## α-SnSe in Pnma
r2SCAN results
energy of formation: -0.46 eV per atom
measured: formation enthalpy -21.5 kcal/mol (298 K)

## CoAsO4 in P312
r2SCAN+U results
remark: the magnetic order is undecided
largest atomic moment: 2.72 μB
magnetisation: 0.00 T
size of the spin polarisation at Fermi level: 0.0 %
lead of parallel spins over the best other order: -3 meV per magnetic atom

## HfNb3O6 in R-3, NM calculation
PBE results
calculated band gap: 1.04 eV

## TaPd6In in P4/mmm
r2SCAN results
energy of formation: -0.54 eV per atom

## DyB3O6 in C2/c
r2SCAN+rVV10 results
volume: 9.9 Å³ per atom

## antifluorite K2Te
r2SCAN+rVV10 results
shear modulus: 7 GPa
Young's modulus: 18.2 GPa

## MgMnIrO6 in P312
r2SCAN results
energy of formation: -1.64 eV per atom

## TlCu3S8 in R-3
the RPA on formation and cohesion (on PBEsol's orbitals) results
formation energy by the RPA: -0.13 eV per atom
cohesive energy by the RPA: 2.90 eV per atom

## NiRh in P4/mmm
PBEsol results
volume: 12.0 Å³ per atom

## Ni2Fe(CN)6 in P-31m
r2SCAN+rVV10 results
energy of formation: 0.24 eV per atom

## CuS in P4/nmm
PBE results
density: 4.22 g/cm³
energy above competing phases: 149 meV/atom
cohesive energy: 3.34 eV/atom
states at Fermi level: 1.10 per eV per atom
measured: CuS (P63/mmc): cohesive energy 670.2 kJ/mol (298 K); CuS (hexagonal, P63/mmc): density 4.68 g/cm³ (293 K)

## Zn2Mn3O8 in C2/m
r2SCAN+U results
energy of formation: -1.83 eV per atom

## LiTl4Cl5 in P4/m
r2SCAN results
calculated least direct gap: 3.11 eV

## BaIrP in P2_13
PBE results
net moment: 0.00 μB per atom

## NaCa3TiO5 in C2/m
r2SCAN results
density: 3.55 g/cm³
energy above competing phases: 49 meV/atom
cohesive energy: 5.59 eV/atom

## LaIrO3 in Cmcm
HSE06 results
calculated band gap: 2.42 eV

## Na3SrTaO5 in P-1
r2SCAN results
volume: 13.4 Å³ per atom

## LaOSe in Cmce
r2SCAN+rVV10 results
net moment: 0.00 μB per atom

## Cr2Fe4Ge in R-3m
r2SCAN results
net moment: 0.00 μB per atom

## Zr6FeAl2 in P-62m
r2SCAN results
bulk modulus: 101 GPa

## MoO3 in Cmcm
r2SCAN+rVV10 results
energy of formation: -1.97 eV per atom
measured: MoO3 (orthorhombic, Pnma): formation enthalpy -745 kJ/mol (298 K)

## NaInGe2O6 pyroxene
r2SCAN results
volume: 12.6 Å³ per atom
measured: volume 12.54 Å³/atom (293 K, diffraction)

## Au3In8Pb in Pm-3m
r2SCAN results
net moment: 0.00 μB per atom

## CsCuCl2 in I4/mcm
r2SCAN+rVV10 results
volume: 31.4 Å³ per atom